How well do first-principles methods describe Ba2FeWO6 (Fm-3m)?

Lattice constant a. Measurements give 8.135 Å (diffraction). Calculations give 8.059 Å with PBEsol and 8.094 Å with r2SCAN.

Volume. Experiment gives 13.46 Å³/atom (diffraction). Calculations give 13.09 Å³/atom with PBEsol, 13.49 Å³/atom with HSE06, 14.21 Å³/atom with PET-OMat-S (machine-learned potential), 13.6 Å³/atom with r2SCAN+U, 13.25 Å³/atom with r2SCAN, 14.44 Å³/atom with MACE-MPA-0 (machine-learned potential), 13.1 Å³/atom with AM05 and 14.23 Å³/atom with CHGNet 0.3.0 (machine-learned potential).